DFT results

Cd2OS (I-42d); HSE06; theoretical width of the largest electronic gap close to EF 1.335 eV; theoretical HOMO-LUMO energy gap ΔEHL 1.335 eV
MnSnSe4 (C2/m), neutral V_Sn, 36-atom supercell; PBEsol+DMFT; largest screened d-shell local moment in the paramagnetic phase 3.253 Bohr magnetons; largest instantaneous d-electron local moment 3.474 Bohr magnetons
Mg2HgS3 (Fdd2); SCAN+rVV10 (remark: doubtful: it includes the strain energy of another functional's geometry); enthalpy of formation -1.19 eV atom⁻¹
CaCuO2 (Cmcm), S substituting for O (3-fold site), 1 in 16; r2SCAN; density of states N(E) averaged over approximately EF ± 0.4 eV 0.161 states/eV per atom
Pd3In (Pmmn); PET-OMat-S (machine-learned potential); enthalpy of formation -0.45 eV atom⁻¹ [experiment: Pd3In (I4/mmm): formation enthalpy -212.6 kJ/mol (powder, 320 K, liquid-tin solution calorimetry)]
Hf3Ti2Se9Te (P3m1); r2SCAN+D3(BJ); density of states N(E) averaged over approximately EF ± 0.4 eV 0.210 states/eV per atom
VSe (Cmcm), Mo_V, sublattice concentration 1/16; HSE12; theoretical HOMO-LUMO energy gap ΔEHL 1.829 eV; net spin magnetisation per cell 1 Bohr magnetons; largest single-site spin moment (m_max) 2.597 Bohr magnetons
InAl5 (P4/mmm), (110) facet, 8.3 Å slab; LDA (remark: doubtful); density of states N(E) averaged over approximately EF ± 0.2 eV 0.409 states/eV per atom
ZrNbTe4 (C2/m), neutral Te_Nb, 36-atom supercell; rev-vdW-DF2; density of states N(E) averaged over approximately EF ± 0.4 eV 0.504 states/eV per atom
FeCo4Al5 (P4/mmm), (110) surface, 6.0 Å film; r2SCAN (remark: doubtful); electron work function 4.81 eV
RhSn2 (I4/mcm), Ge_Sn, sublattice concentration 1/16; r2SCAN; density of states N(E) averaged over approximately EF ± 0.4 eV 0.356 states/eV per atom
anatase (TiO2); HISS; theoretical width of the largest electronic gap close to EF 4.534 eV; theoretical HOMO-LUMO energy gap ΔEHL 4.534 eV [experiment: band gap 3.2 eV (anatase)]
V3Mo3B4 (C2), Ti_V (6-fold site), sublattice concentration 1/9; rMS-RPBEl; density of states N(E) averaged over approximately EF ± 0.4 eV 0.409 states/eV per atom
Ag3Al2GaS6 (P31m); HSE06; theoretical band gap 2.47 eV
Sr8PtBi5 (I-4); OFR2; density of states N(E) averaged over approximately EF ± 0.4 eV 0.565 states/eV per atom
KRuO3 (R-3m), Ir_Ru, sublattice concentration 1/8; PBEsol+DMFT; largest screened d-shell local moment in the paramagnetic phase 0.273 Bohr magnetons; largest instantaneous d-electron local moment 1.605 Bohr magnetons
Ga3Al2N2Sb2P (Cm); PET-OMat-S (machine-learned potential); B0 80 GPa
ZrPtSSe3 (Cm); LDA (remark: doubtful: the gap is so narrow that the bands may be inverted); conduction-band effective mass 0.45 m₀
chalcopyrite ZnSnAs2, Ni_Sn, sublattice concentration 1/8; PBEsol+DMFT; largest screened d-shell local moment in the paramagnetic phase 0.032 Bohr magnetons; largest instantaneous d-electron local moment 0.631 Bohr magnetons
Hg2Sb2O7 pyrochlore, neutral V_Sb, 44-atom cell, chemical potentials of the pure elements; LDA (remark: doubtful: it includes the strain energy of another functional's geometry); ΔEf 11.47 eV
Cr3Si-type Nb3Pt, Lu_Pt, sublattice concentration 1/8; r2SCAN; energy of substitution 2.94 eV
Ti7CN6 (C2/m), neutral N vacancy (site 2 of 3), 42-atom cell; LDA; density of states N(E) averaged over approximately EF ± 0.4 eV 0.401 states/eV per atom
ScSnTe (P4/nmm), (100) facet, 10.1 Å slab; LDA; electron work function 4.58 eV
Ca2AgInSe4 (I-42m); N12; elastic tensor component C33 45.26 GPa; elastic tensor component C44 3.96 GPa; highest zone-center phonon frequency of the computed cell 210.4 cm^-1; Hill-averaged Poisson ratio 0.438; polycrystalline P-wave velocity 3.302 km s⁻¹; isotropic aggregate VS 1.101 km s⁻¹
Sc3Te4 (C2/m), (110) facet, 7.8 Å slab; r2SCAN; density of states N(E) averaged over approximately EF ± 0.2 eV 0.614 states/eV per atom
PdNi4In (F-43m), Pb_In, sublattice concentration 1/4; HSE06; density of states N(E) averaged over approximately EF ± 0.4 eV 0.615 states/eV per atom
cubic TiAl3, Cd_Ti, sublattice concentration 1/8; PBEsol; density of states N(E) averaged over approximately EF ± 0.4 eV 0.521 states/eV per atom
Sr2HfSnO6 (I4/m), (100) facet, 5.7 Å slab; PBEsol; electron affinity 2.49 eV
La2NiTiO6 (R-3); HISS (remark: not the ground state); theoretical band gap 5.10 eV
MgSc2Ir (P4/mmm), (110) facet, 17.6 Å slab; r2SCAN; γ_surf 1.14 J/m²
Ga2Al2NP3 (R3m), (11-20) surface, 3.7 Å film; LDA (remark: doubtful: it includes the strain energy of another functional's geometry); γ_surf 0.60 J/m²
scheelite-type YVO4 (I41/a), Bi substituting for Y, 25% Bi; PBEsol; theoretical width of the largest electronic gap close to EF 2.464 eV; theoretical HOMO-LUMO energy gap ΔEHL 2.464 eV [experiment: undoped YVO4 (zircon, I41/amd): band gap 3.8 eV (single crystal, optical absorption and reflectance)]